Calculated properties

vdW-DF-cx run on MnNiSe₂S₂ (space group Cm) (remark: doubtful: it includes the strain energy of another functional's geometry) finished: ΔHf = -0.47 eV atom⁻¹
rMS-RPBEl run on Ag₄Al₃GaS₈ (space group C2) (remark: doubtful: it includes the strain energy of another functional's geometry) finished: ΔHf = -0.63 eV atom⁻¹
DFT (r2SCAN) run on Sc₂Ir₃Ga (space group P3̄m1) finished: ΔHf = -0.95 eV atom⁻¹
DFT (r2SCAN) run on CsBeF₃ (space group P2₁2₁2₁) finished: ΔHf = -3.39 eV atom⁻¹
SOGGA run on Ta₂Te₂Se (space group C2/m) (remark: doubtful: it includes the strain energy of another functional's geometry) finished: ΔHf = -0.50 eV atom⁻¹
DFT (r2SCAN) run on Ti₄CrAlC₂ (space group P6̄m2) finished: ΔHf = -0.60 eV atom⁻¹
rev-vdW-DF2 run on Hf₂ZrTiS₈ (space group Pm), 2D sheet, number of layers: 1 finished: ΔHf = -1.57 eV atom⁻¹
PET-MAD-S 1.6 (machine-learned potential) run on Ti₅NbRu₆ (space group Immm) finished: ΔHf = -0.76 eV atom⁻¹
AM05 run on KNaLiAu₃P₂ (space group R3m) finished: ΔHf = -0.39 eV atom⁻¹
hybrid DFT (HSE06) run on Nb2TaMo2W4 (space group C2/m) (remark: doubtful: it includes the strain energy of another functional's geometry) finished: ΔHf = -0.08 eV atom⁻¹
r²SCAN+D3(BJ) run on LaTlI (space group P3̄m1), 2D sheet, number of layers: 1 finished: ΔHf = -1.20 eV atom⁻¹
DFT (PBEsol) run on Hf₃Se₄ (space group C2/m) finished: ΔHf = -1.23 eV atom⁻¹
WC run on Ru₂O₅ (space group C2/m) finished: ΔHf = -0.95 eV atom⁻¹
DFT (PBEsol) run on GaS (space group I4/mcm) finished: ΔHf = -0.49 eV atom⁻¹; vs experiment: GaS (P63/mmc): formation enthalpy = -46.4 kcal/mol (298 K, combustion calorimetry)
SevenNet-l3i5 (machine-learned potential) run on Ga₇Te₁₀ (space group R32) finished: ΔHf = -0.34 eV atom⁻¹; vs experiment: formation enthalpy = -958 kJ/mol (relying on a tabulated enthalpy of Ga₂Te₃, at 298 K, by the electromotive force method)
DFT (PBEsol) run on MoGaO4 (space group I41md) finished: ΔHf = -1.89 eV atom⁻¹
DFT (r2SCAN) run on La₂Pt₃AgSi₄ (space group P4̄m2) finished: ΔHf = -1.03 eV atom⁻¹
DFT (LDA) run on La2SbO2 (space group I4/mmm) (remark: doubtful: it includes the strain energy of another functional's geometry) finished: ΔHf = -2.84 eV atom⁻¹
vdW-DF-cx run on La₄RuCu₃ (space group Pmm2) (remark: doubtful: it includes the strain energy of another functional's geometry) finished: ΔHf = -0.12 eV atom⁻¹
DFT (r2SCAN) run on Ti₂InS (space group R3m) (remark: doubtful: it includes the strain energy of another functional's geometry) finished: ΔHf = -0.88 eV atom⁻¹
PET-MAD-S 1.6 (machine-learned potential) run on Hf₄Zr₄MoW₃Ir₄ (space group P4̄3m) finished: ΔHf = -0.45 eV atom⁻¹
hybrid DFT (HSE06) run on Au5Ag6Ga (space group Immm) (remark: doubtful: it includes the strain energy of another functional's geometry) finished: ΔHf = -0.07 eV atom⁻¹
rev-vdW-DF2 run on Rh₂Al₅ (space group P6₃/mmc) (remark: doubtful: it includes the strain energy of another functional's geometry) finished: ΔHf = -0.67 eV atom⁻¹
DFT (r2SCAN) run on Pt₅Cu₇ (space group P3m1) finished: ΔHf = -0.11 eV atom⁻¹
DFT (PBEsol) run on ZrPt₈ (space group I4/mmm) finished: ΔHf = -0.51 eV atom⁻¹
DFT (LDA) run on TiNi2 (space group P63/mmc) (remark: doubtful: it includes the strain energy of another functional's geometry) finished: ΔHf = -0.37 eV atom⁻¹
SevenNet-l3i5 (machine-learned potential) run on Mg₂AuAg (space group Fm3̄m) finished: ΔHf = -0.44 eV atom⁻¹
DFT (r2SCAN) run on K₃InF₄ (space group R3m) finished: ΔHf = -2.66 eV atom⁻¹
DFT (r2SCAN) run on HfTi₂Si₃ (space group C2) finished: ΔHf = -0.80 eV atom⁻¹
optB88-vdW run on Au3SnBiSb (space group Cmcm) finished: ΔHf = 0.07 eV atom⁻¹
SevenNet-l3i5 (machine-learned potential) run on Hf₇ZrC₄S₂O₂ (space group Pm) finished: ΔHf = -1.54 eV atom⁻¹
DFT (r2SCAN) run on Cu₄MoSO₁₀ (space group Cm) finished: ΔHf = -1.22 eV atom⁻¹